Computed values

* wurtzite AlAs [#186]: DFT-PBEsol GH 38.00 GPa, VRH-averaged elastic modulus E 97.02 GPa, c11 128.4 GPa, c12 50.69 GPa, c13 36.52 GPa [experiment: AlAs (F-43m): shear modulus 42.4 GPa, Young's modulus 116 GPa]
* BeO [F-43m], -1.6% biaxial strain in the (111) plane: PET-OMat-S (machine-learned potential) strain energy per atom 5.765 meV atom⁻¹, average of the two in-plane principal stresses (tension taken as positive) -8.502 GPa
* NbP [#187], biaxially strained by +0.75% in the (0001) plane: WC calculated electronic band gap 0.0 eV [experiment: unstrained NbP (I41md): band gap 0 eV (a metal, no gap)]
* SnSTe [#216]: CHGNet 0.3.0 (machine-learned potential) V/N 32 Å³ per atom